Shear modulus: theory against experiment

### zinc-blende CdTe
| source | value | notes |
|---|---|---|
| BLYP | 13.1 GPa | calculated |
| MS2 | 14 GPa | calculated |
| PBE0 | 15.3 GPa | calculated |
| PET-OMAD-S (machine-learned potential) | 13.58 GPa | calculated |
| revPBE | 13.1 GPa | calculated |
| PBE | 13.36 GPa | calculated |
| r2SCAN0 | 15.6 GPa | calculated |
| HSE06 | 15 GPa | calculated |
| measured | 14.2 GPa | - |
| measured | 13.9 GPa | polycrystal |

### Mo5SiB2 (I4/mcm)
| source | value | notes |
|---|---|---|
| r2SCAN | 155 GPa | calculated |
| PBE | 143 GPa | calculated |
| measured | 151 GPa | single crystal, isotropic average of single-crystal elastic constants |

### Be4B (P4/nmm)
| source | value | notes |
|---|---|---|
| r2SCAN | 160 GPa | calculated |
| PBE0 | 157 GPa | calculated |
| BEEF-vdW | 154 GPa | calculated |
| PBE | 151 GPa | calculated |
| vdW-DF2 | 150 GPa | calculated |
| LDA | 161 GPa | calculated |
| HSEsol | 163 GPa | calculated |
| HSE06 | 161 GPa | calculated |
| measured | 135 GPa | ceramic, contains BeO and BeB2 impurities, some porosity |

### Mg2Si (Fm-3m)
| source | value | notes |
|---|---|---|
| PBEsol | 46.33 GPa | calculated |
| PBE0 | 50.6 GPa | calculated |
| vdW-DF | 45.5 GPa | calculated |
| vdW-DF3-opt2 | 46.1 GPa | calculated |
| LDA | 48.6 GPa | calculated |
| WC | 46.23 GPa | calculated |
| r2SCAN+rVV10 | 52 GPa | calculated |
| PBE | 45.87 GPa | calculated |
| measured | 47.6 GPa | single crystal, isotropic average of measured single-crystal elastic constants |

### kyanite (Al2SiO5) (P-1)
| source | value | notes |
|---|---|---|
| PBEsol | 123.2 GPa | calculated |
| r2SCAN | 134 GPa | calculated |
| rigid-ion Morse (force field) | 114.3 GPa | calculated |
| r2SCAN+rVV10 | 136 GPa | calculated |
| PET-MAD-S 1.6+D3(BJ) (machine-learned potential) | 131.6 GPa | calculated |
| HSE06 | 132 GPa | calculated |
| measured | 96.6 GPa | kyanite, 298 K |

### sillenite-type Bi12GeO20
| source | value | notes |
|---|---|---|
| PBEsol | 33.8 GPa | calculated |
| HSEsol | 35.5 GPa | calculated |
| HSE06 | 28.9 GPa | calculated |
| AM05 | 30.8 GPa | calculated |
| LDA | 37.8 GPa | calculated |
| PBE | 27.4 GPa | calculated |
| r2SCAN | 33 GPa | calculated |
| PBE0 | 29.7 GPa | calculated |
| measured | 32 GPa | - |

### C15 TaV2
| source | value | notes |
|---|---|---|
| RPBE | 33 GPa | calculated |
| LDA | 37 GPa | calculated |
| r2SCAN | 32 GPa | calculated |
| PBEsol | 40.29 GPa | calculated |
| vdW-DF3-opt2 | 34.9 GPa | calculated |
| HSE06 | 10.51 GPa | calculated |
| PBE | 34.3 GPa | calculated |
| vdW-DF-cx | 36.2 GPa | calculated |
| measured | 47.8 GPa | 10 K, resonant ultrasound spectroscopy |

### rhombohedral V2O3
| source | value | notes |
|---|---|---|
| revPBE | 93.6 GPa | calculated |
| r2SCANh | 101 GPa | calculated |
| vdW-DF2 | 88.7 GPa | calculated |
| PBE+U | 87 GPa | calculated |
| HSE06 | 97.6 GPa | calculated |
| PBEsol | 121 GPa | calculated |
| PBE0 | 97.5 GPa | calculated |
| BLYP | 93.7 GPa | calculated |
| measured | 81.2 GPa | α-Al2O3 type (trigonal), single crystal, 298 K, Hill average, ultrasonic pulse |
| measured | 80.18 GPa | α-Al2O3 type (trigonal), single crystal, 273 K, Hill average, ultrasonic pulse |

### Cu3AsSe4 (I-42m)
| source | value | notes |
|---|---|---|
| r2SCAN+rVV10 | 26 GPa | calculated |
| r2SCAN | 26 GPa | calculated |
| measured | 25.2 GPa | 298 K, ultrasound |

### MAB phase Mn2AlB2
| source | value | notes |
|---|---|---|
| r2SCAN | 140 GPa | calculated |
| measured | 102 GPa | with 9 to 12 vol% of impurity phases, at 300 K, by resonant ultrasound spectroscopy, on a polycrystal |

### Tm2O3 (Ia-3)
| source | value | notes |
|---|---|---|
| r2SCAN | 75 GPa | calculated |
| measured | 62.91 GPa | Mn2O3 type, polycrystal, 293 K, 96% dense, resonance |
| measured | 69.39 GPa | sonic resonance |
| measured | 69.4 GPa | on a polycrystal |

### wurtzite CdS (P63mc)
| source | value | notes |
|---|---|---|
| PBE0 | 18.5 GPa | calculated |
| r2SCAN+SOC | 16.96 GPa | calculated |
| LDA | 17.97 GPa | calculated |
| r2SCAN | 16.89 GPa | calculated |
| PBEsol | 17.32 GPa | calculated |
| PBE | 17.2 GPa | calculated |
| PET-OMat-S+D3(BJ) (machine-learned potential) | 15.85 GPa | calculated |
| HSE06 | 18.5 GPa | calculated |
| measured | 15 GPa | hexagonal, polycrystal, 293 K |